First-principles data

Compound & Space group & Case & Method & Result & measured \\
\hline
α-lithium aluminate & R3̄m & pressurized to 4.5 GPa & rSCAN & volume 7.7 Å³/atom & LiAlO2 (P41212) at ambient pressure: volume 10.43 Å³/atom (345 K, diffraction) \\
As2 O6 Sr1 & P3̄1m & - & GW (G₀W₀@PBEsol) & theoretical band gap 5.83 eV & - \\
wurtzite zinc oxide & - & under biaxial strain of +3.6% in the (0001) plane, other dimensions fixed & PET-MAD-S 1.6 (machine-learned potential) & energy relative to the unstrained cell 30.08 meV/atom; mean in-plane stress, positive in tension 10.57 GPa & - \\
LiAlSi & F-43m & +2% biaxial strain in the (110) plane, other dimensions held & DFT-LDA & energy relative to the unstrained cell 7.115 meV/atom; mean in-plane stress, positive in tension 3.236 GPa & - \\